Computed values

Sc$_{3}$GeTe$_{2}$ in Immm
functional: r2SCAN+rVV10
average volume per atom: 24 Å^3/atom

Mo$_{3}$AlGe$_{3}$Si$_{2}$ in P1
functional: DFT-r2SCAN
average volume per atom: 14 Å^3/atom

Nb3Cu in P4/nmm
functional: DFT-r2SCAN
average volume per atom: 17 Å^3/atom

Pb6TiO8 in P21/c
functional: SCAN
average volume per atom: 19 Å^3/atom

BaLaGaO$_{4}$ in P2$_{1}$2$_{1}$2$_{1}$
functional: DFT-r2SCAN
average volume per atom: 15 Å^3/atom
measured: volume = 15.42 Å³/atom (diffraction)

niobium(IV) oxide (NbO$_{2}$) in Pnma
functional: DFT-r2SCAN
average volume per atom: 13 Å^3/atom
measured: NbO2 (I41/a): volume = 11.71 Å³/atom (diffraction)

Zn$_{3}$BeSi$_{4}$N$_{8}$ in P2$_{1}$
functional: DFT-HSE06
average volume per atom: 10 Å^3/atom

Mg3Cd5SbN in P4mm
functional: DFT-r2SCAN
average volume per atom: 19 Å^3/atom

Ge$_{9}$Si in I-4
functional: DFT-r2SCAN
average volume per atom: 23 Å^3/atom

Rh$_{3}$Ge$_{2}$ in Cmcm
functional: DFT-PBEsol
average volume per atom: 14 Å^3/atom

Ra2PbTiO6 in P4mm
functional: DFT-r2SCAN
average volume per atom: 15 Å^3/atom

AgInTeSe in Cc
functional: r2SCAN+rVV10
average volume per atom: 30 Å^3/atom

LaY$_{3}$NiTe$_{4}$ in R3m
functional: DFT-r2SCAN
average volume per atom: 28 Å^3/atom

YAlTeO$_{6}$ in P-31c
functional: DFT-r2SCAN
average volume per atom: 12 Å^3/atom

KNaMo$_{2}$O$_{4}$ in C2/m
functional: r2SCAN+U
average volume per atom: 13 Å^3/atom

calcium disilicide (CaSi$_{2}$) in P6$_{3}$/mmc
functional: HSE06+D3
average volume per atom: 21 Å^3/atom
measured: CaSi2 (P-3m1): volume = 22.25 Å³/atom (diffraction)

ScBeB$_{2}$ in Cmcm
functional: DFT-r2SCAN
average volume per atom: 9 Å^3/atom

Cu$_{9}$Cd$_{3}$SnSb$_{3}$S$_{13}$ in P1
functional: DFT-HSE06
average volume per atom: 21 Å^3/atom

ZnGa$_{4}$Se$_{5}$ in P-3m1
functional: DFT-r2SCAN
average volume per atom: 25 Å^3/atom

As$_{2}$Se$_{2}$S in C2/m
functional: r2SCAN+rVV10
average volume per atom: 24 Å^3/atom

hafnium carbodiimide (Hf(CN$_{2}$)$_{2}$) in Fddd
functional: DFT-PBEsol
average volume per atom: 10 Å^3/atom

Li4MgTe3 in R-3m
functional: r2SCAN+rVV10
average volume per atom: 23 Å^3/atom

Hg$_{2}$Zn in I4/mmm
functional: DFT-r2SCAN
average volume per atom: 22 Å^3/atom

Sb$_{2}$OSe$_{2}$ in C2/m
functional: r2SCAN+rVV10
average volume per atom: 24 Å^3/atom